Calculated properties

Q: What does PET-OMat-S (machine-learned potential) give for SrCa in P4/mmm, No. 123 (1 + 1 superlattice)?
A: The volume is 48.2 Å³ per atom.

Q: What does HSE03 give for CsRbSnCl$_{6}$ in F-43m, No. 216 (1 + 1 superlattice)?
A: The theoretical band gap is 3.64 eV.

Q: What does HSE06@PBE give for a free-standing 2D crystal of WSeTe (two layers, turned 180°, Te over W)?
A: The theoretical band gap is 1.31 eV.

Task: estimate the PBE result for Li3PSe2S2 in P-42m (2 + 2 superlattice).
Answer: volume 21.6 Å³ per atom

Q: What does MS2 give for ZrTaGe2 (zirconium tantalum germanide) in #47?
A: The theoretical band gap is 0.00 eV.

Task: estimate the LDA result for HfTiCN in P3m1 (3 + 3 superlattice).
Answer: formation energy -1.40 eV per atom

Task: estimate the HSE06@PBE result for K$_{2}$TaNbO$_{6}$ in R-3m, No. 166 (2 + 2 superlattice).
Answer: theoretical band gap 3.58 eV
In the lab, KTa0.5Nb0.5O3 (alloy) shows a band gap of 3.6 eV.

Task: estimate the RPBE result for alpha-iron.
Answer: net magnetic moment 2.10 μB per atom
When it is measured, the saturation moment per atom is 2.218 μB (0 K).

Q: What does LDA give for BaSrPt2As2 in P-6m2 (4 + 4 superlattice)?
A: The density is 8.911 g/cm³, the mean distance to the nearest neighbour is 2.746 Å, the lattice constant a is 4.241 Å, the lattice constant c is 36.60 Å, the mean distance from Sr to its 12 nearest neighbours is 3.285 Å and the mean distance from Ba to its 12 nearest neighbours is 3.418 Å.

Task: estimate the r²SCAN result for SnPbSi2CGe3 in Pm (2 + 2 superlattice).
Answer: mean distance from Sn to its 2 nearest neighbours 2.472 Å and mean distance from Pb to its 2 nearest neighbours 2.587 Å

Q: What does r²SCAN give for KTlTeCl6 in F-43m (1 + 1 superlattice)?
A: The theoretical band gap is 2.70 eV.

Task: estimate the PET-MAD-S 1.6 (machine-learned potential) result for Y2Nb2N4SeS in P3m1 (2 + 2 superlattice).
Answer: shear modulus (Hill average) 51.49 GPa and Young's modulus (Hill average) 139.0 GPa

Task: estimate the HSE06 result for MgCd$_{2}$ZnTe$_{4}$ in Cm, No. 8.
Answer: theoretical band gap 1.82 eV

Q: What does r²SCAN give for HfTiSi$_{2}$ in P2$_{1}$/m, No. 11?
A: The mean distance from Hf to its 7 nearest neighbours is 2.706 Å.

Q: What does Stillinger-Weber (force field) give for Zn$_{4}$S$_{2}$TeSe in P-4m2, No. 115 (1 + 1 superlattice)?
A: The volume is 23.0 Å³ per atom.

Task: estimate the revPBE result for cubic Sr$_{2}$ZnMoO$_{6}$ (remark: doubtful: it includes the strain energy of another functional's geometry).
Answer: formation energy -2.10 eV per atom

Task: estimate the HSEsol result for a free-standing 2D crystal of InGaSe$_{2}$ (two layers, turned 180°, Se over a hollow) (remark: doubtful).
Answer: ionization potential 6.18 eV

Task: estimate the r²SCAN+D3(BJ) result for a free-standing 2D crystal of InGaSSe (two layers, turned 180°, Se over Ga) (remark: doubtful).
Answer: ionization potential 5.96 eV

Task: estimate the PBEsol result for Cs$_{2}$CdPbBr$_{3}$Cl$_{3}$ in R3m, No. 160 (1 + 1 superlattice).
Answer: formation energy -1.46 eV per atom

Task: estimate the PBE result for a free-standing 2D crystal of tungsten disulphide (two layers, parallel, S over S).
Answer: electron affinity 3.65 eV

Q: What does MS2 give for KLaRu$_{2}$O$_{6}$ in P4/mmm, No. 123 (remark: doubtful)?
A: The net magnetic moment is 0.27 μB per atom.

Task: estimate the revPBE result for zinc metasilicate in C2/m, No. 12.
Answer: mean electron effective mass 0.31 electron masses

Task: estimate the HSE06 result for a free-standing 2D crystal of InGaS$_{2}$ (two layers, turned 180°, S over a hollow) (remark: doubtful).
Answer: electron affinity 4.45 eV

Q: What does PET-MAD-S 1.6 (machine-learned potential) give for anatase-type zirconium dioxide in I4$_{1}$/amd, No. 141?
A: The volume is 14.4 Å³ per atom.
Measurements on ZrO2 (P21/c) find a volume of 11.70 Å³/atom (diffraction).

Task: estimate the PBE result for CoNiSi$_{2}$Ge$_{2}$ in P4/mmm, No. 123 (2 + 2 superlattice) (remark: doubtful: it includes the strain energy of another functional's geometry).
Answer: formation energy -0.26 eV per atom

Q: What does MACE-MPA-0 (machine-learned potential) give for AlGaSb$_{2}$ in P3m1, No. 156?
A: The volume is 29.9 Å³ per atom.

Q: What does rev-vdW-DF2 give for a free-standing 2D crystal of platinum(IV) sulfide (two layers, turned 180°, S over a deeper S)?
A: The binding energy of the two layers is 0.351 J/m².

Task: estimate the PBEsol result for ScGaInN$_{3}$ in Pc, No. 7 (2 + 2 superlattice).
Answer: theoretical band gap 1.26 eV

Task: estimate the PET-OMat-S (machine-learned potential) result for Al$_{3}$Ga$_{3}$As$_{2}$Sb$_{4}$ in Pc, No. 7 (2 + 2 superlattice).
Answer: shear modulus (Hill average) 30.41 GPa and Young's modulus (Hill average) 75.91 GPa

Task: estimate the r²SCAN result for ordered CdTe0.25S0.25Se0.5 in P3m1, trigonal ((1+1) SL).
Answer: hole mass (harmonic mean over directions) 0.269 m_e

Task: estimate the BLYP result for HfZrV$_{2}$Re$_{2}$ in Imm2, No. 44 (1 + 1 superlattice).
Answer: volume 17.4 Å³ per atom

Q: What does LDA give for a free-standing 2D crystal of indium monosulfide (two layers, parallel, S over In)?
A: The electron affinity is 5.05 eV.